Ca5S4Se (space group C2/m), (010) surface, 8.0 Å film | HSE06 | surface energy 0.9 J/m2
BiCu2KCl6 (space group R-3), neutral Bi monovacancy, cell size N_atoms = 40 | HSE06 | calculated largest Eg near the Fermi energy 2.225 eV | calculated ε(lowest unoccupied) − ε(highest occupied) 0.288 eV | net spin magnetisation per cell 3 μB | largest single-site spin moment (m_max) 0.365 μB
AgGaTe2 (space group I-42d), Li substituting for Ga, 1 in 8 | HSE06 (remark: doubtful: it includes the strain energy of another functional's geometry) | energy of substitution 0.9 eV
A15 GaNb3 | PBEsol | mean atomic volume 17 Å3/atom [experiment: volume 17.21 Å³/atom (diffraction)]